First-principles data

cubic intermetallic MgLaScCd [No. 216], uniaxial [100] strain of -1% by r2SCAN+D3(BJ) -> volume 26.0 Å³ per atom
orthorhombic lithium zinc iodide [No. 65] by r2SCAN+D3(BJ) -> volume 29.0 Å³ per atom [experiment: Li2ZnI4 (Pnma): volume 31.79 Å³/atom (diffraction)]
Nb2Ru3In [P4/mmm] by hybrid DFT (HSE06) -> volume 15.8 Å³ per atom
Hf2N2O [I4/mmm] by DFT (r2SCAN) -> volume 17.1 Å³ per atom